formula	space group	system	method	volume [Å³/atom]	observed
Ba2LaNbO6	C2/m	-0.8% (010) biaxial strain	PBEsol	15.7	unstrained Ba2LaNbO6 (C2/m): volume = 15.61 Å³/atom (300 K, diffraction)
K4Eu2SnBi4	Cm	-	PBE+U	41.6	-